DFT results

r2SCANh predicts that C15 LuFe₂ has a site-resolved spin magnetic moment of Lu of 0.56 μ_B and a site-resolved spin magnetic moment of Fe of 2.83 μ_B. In the lab, it shows an ordered moment of 1.67 μB (for Fe, polarized neutron scattering).
PET-OMat (a learned potential that was trained on PBE), at its own relaxed structure and not DFT's predicts that millerite (nickel(II) sulfide) has a volume per atom of 13.8 Å3/atom. In the lab, it shows a volume of 13.96 Å³/atom (diffraction).
DFT (LDA) predicts that chromium(III) sulfate (Cr₂(SO₄)₃) in R-3, rhombohedral has a volume per atom of 11.9 Å3/atom. As measured, Cr2(SO4)3 (R-3) has a volume of 12.30 Å³/atom (diffraction).
DFT (r2SCAN) predicts that Ti2AlN in P63/mmc has a longitudinal velocity of sound of 8.86 km s⁻¹, a transverse acoustic velocity of 5.47 km s⁻¹ and a Debye temperature of 762 K. When it is measured, the longitudinal speed of sound is 8.7 km/s (211 MAX phase), the transverse speed of sound is 5.1 km/s (polycrystal, ultrasonic pulse echo) and the Debye temperature is 761 K (211 MAX phase, calorimetric).